Simulation summary

Within PBE+D3(BJ), HfCl4 (P2/c) is found to have an a-axis length of 6.310 Å, a b-axis lattice constant of 7.385 Å, a lattice constant c of 6.176 Å, a mass per unit volume of 3.900 g/cm³, a ⟨d_NN⟩ of 2.376 Å and a β angle of the conventional unit cell of 108.6 deg. In experiments on it, a = 6.327, b = 7.377, c = 6.2 Å (diffraction, on the paper's own axes) and the density is 3.9 g/cm³.
chalcopyrite LiGaTe2 was studied in DFT (PBEsol), where its calculated VBM–CBM gap equals 1.7 eV. Measurements on it find a band gap of 2.41 eV (chalcopyrite, single crystal, 298 K).
Within r2SCAN meta-GGA, a 2D sheet of 1T-TiSe2 (1L nanosheet) is found to have a density of states within about 0.2 eV of the Fermi energy of 0.251 states/eV per atom.
a tetragonal ZrCuSiAs(100) slab (P4/nmm) (5.5 Å thick) was studied in DFT (PBEsol), where its surface formation energy equals 1.9 J/m2.
The (010) surface of Pb2Bi2Te5 (Cm) (9.5 Å film) was studied in DFT (PBE), where its electron affinity χ equals 4.2 eV.
tetragonal NbCrC (P4/nmm) was studied in SevenNet-l3i5 (machine-learned potential), where its atomic volume equals 12 Å3/atom.
Within DFT (PBEsol), tetragonal Si3C (P-4m2) (biaxially strained by +1.2% in the (001) plane) is found to have an a-axis length of 3.454 Å and a lattice constant c of 4.962 Å.
Within PET-MAD-S 1.6 (machine-learned potential), monoclinic ordered Ta0.75Nb0.25C (C2/m) is found to have an atomic volume of 11 Å3/atom.
monoclinic ordered Ge0.5Sn0.5Hf2N4 (Pm) was studied in DFT (PBE) (remark: doubtful), where its average electron effective mass equals 0.44 m_0.
A sheet of GeSSe was studied in revPBE, where its calculated VBM–CBM gap equals 0.2 eV.
a trigonal In2AlP3(10-10) slab (P-3m1) (13.2 Å thick) was studied in DFT (PBEsol) (remark: doubtful: it includes the strain energy of another functional's geometry), where its surface formation energy equals 0.8 J/m2.
A Cd substitutional on Cu (CdCu) in tetragonal Cu2ZnGeTe4 (I-42m) (on 1 of 8 sublattice sites) was studied in MACE-MPA-0 (machine-learned potential), where its ΔE_sub equals -0.3 eV.
A neutral missing Ge atom (VGe) (site 4 of 5) in triclinic Ge5C (P-1) (supercell of 24 atoms, under germanium-rich conditions) was studied in r2SCAN meta-GGA (remark: doubtful: it includes the strain energy of another functional's geometry), where its defect formation enthalpy ΔH_f equals 2.3 eV.
A neutral missing O atom (VO) in tetragonal CaCuO2 (P4/mmm) (32-atom supercell, referenced to the pure elements) was studied in DFT (PBEsol), where its defect formation enthalpy ΔH_f equals 2.5 eV.
Within DFT (PBEsol), a tetragonal TaWMo(100) slab (I4mm) (9.5 Å thick) is found to have a density of states within about 0.2 eV of the Fermi energy of 0.951 states/eV per atom.
Within DFT (PBEsol), a neutral missing B atom (VB) in orthorhombic ThRu2B2 (Fddd) (30-atom supercell, referenced to the pure elements) is found to have a defect formation enthalpy ΔH_f of 2.3 eV.